## incorporated water (one molecule, as H2O or two hydroxyls) in low-density InGaZnO4 glass (ρ = 5.53 g·cm⁻³), at a site beside a void where it rests at charge 0 as two hydroxyls, with O bonded to Zn at 1.92 Å, In at 2.13 Å, and O bonded to Zn at 1.89 Å, Zn at 1.93 Å
HISS results
remark: a learned potential made the glass; not checked against measurements, and a related check on crystals missed; one site in one model
energy of two hydroxyls relative to the intact molecule: -0.28 eV

## molybdenum (Mo) (space group Im-3m), (110) surface
optB88-vdW//rev-vdW-DF2 results
remark: not checked against measurements
WF: 4.8 eV
expt.: work function 4.95 eV ((110) face)

## a-In–Ga–Zn–O with cation ratio In:Ga:Zn = 1:2:1, O atom (bonded to 2 In and 2 Ga; 3.92 Å from the defect) at an O vacancy (charge 0; the missing O was bonded to 1 In and 2 Ga; nearest metals In at 1.6 Å, Ga at 1.7 Å, Ga at 2.1 Å, Ga at 3.5 Å and Ga at 3.7 Å)
HSE06 on r2SCAN geometries results
remark: such values missed their lab check; a learned potential made the glass
¹⁷O quadrupole coupling constant (C_Q): -1.79 MHz

## substitutional nitrogen impurity (N_O) in amorphous In-Ga-Zn-O of composition In:Ga:Zn = 3:1:1, O site with Zn–O = 1.92 Å and In–O = 2.06, 2.08 Å before defect formation, E_F = E_CBM, chemical potentials from ½N2 and ½O2
DFT-HSE06 results
remark: a learned potential made the glass; not checked against measurements, and a related check on crystals missed; one site in one model
formation energy of the defect in the +1 charge state: 5.26 eV
formation energy of the defect in the -1 charge state: 3.96 eV

## an adlayer of atomic B on W(110), 1.14 nm² cell
optB88-vdW//rev-vdW-DF2 results
average formation energy per adsorbate at a coverage of 0.9 nm⁻², relative to gas-phase BH3 and H2: -1.05 eV
average formation energy per adsorbate at a coverage of 5.3 nm⁻², relative to gas-phase BH3 and H2: -1.39 eV
average formation energy per adsorbate at a coverage of 7.9 nm⁻², relative to gas-phase BH3 and H2: -1.39 eV
average formation energy per adsorbate at a coverage of 14.9 nm⁻², relative to gas-phase BH3 and H2: -1.31 eV
average formation energy per adsorbate at a coverage of 16.7 nm⁻², relative to gas-phase BH3 and H2: -1.28 eV
average formation energy per adsorbate at a coverage of 23.7 nm⁻², relative to gas-phase BH3 and H2: -1.26 eV

## a-In–Ga–Zn–O with cation ratio In:Ga:Zn = 3:1:2, In atom (bonded to 5 O; 3.41 Å from the defect) at interstitial H (charge -1; as H on metal; nearest metals Ga at 1.7 Å, In at 1.9 Å, Zn at 2.2 Å, Ga at 3.0 Å and In at 3.4 Å)
DFT-r2SCAN results
remark: not checked against measurements; a learned potential made the glass; the structure isn't a minimum in HSE06; usually not the lowest form at this charge; without the cell's charged background, about 0.2 eV higher per unit of positive charge; with the core hole its sign may differ
In 1s binding energy shift in the initial-state approximation, relative to the In mean in the pristine film: 0.18 eV
In 1s binding energy shift in the initial-state approximation, relative to the same atom without the defect: -0.01 eV

## (10-10) surface of AlN with one NH2 group bound to each outermost aluminum atom and one hydrogen atom to each outermost nitrogen atom, surface N atom (bonded to 3 H and Al; donating an H bond to N, donating an H bond to S; 0.1 Å above the adsorbate-free surface's top heavy atom) beside reacted H2S (split into SH (with no bond to the surface) and H (on N)), coverage = 1.08/nm2
r2SCAN on r2SCAN+rVV10 geometries results
remark: other products may be lower
ground-state Bader charge of N: -1.53 e
Bader atomic charge q(N) in the core-hole final state, hole charge counted: -1.40 e

## single gas-phase pair of neutral Kr and Cs atoms, lowest electronic state found, relative to the separated-atom limit
scalar-relativistic ωB97M-V results
remark: not checked against measurements
pair interaction energy at an interatomic distance of 0.7 Å: 989.5 eV
pair interaction energy at an interatomic distance of 0.8 Å: 606.0 eV
pair interaction energy at an interatomic distance of 0.9 Å: 390.0 eV
pair interaction energy at an interatomic distance of 1 Å: 263.5 eV
pair interaction energy at an interatomic distance of 1.1 Å: 184.2 eV
pair interaction energy at an interatomic distance of 1.2 Å: 131.1 eV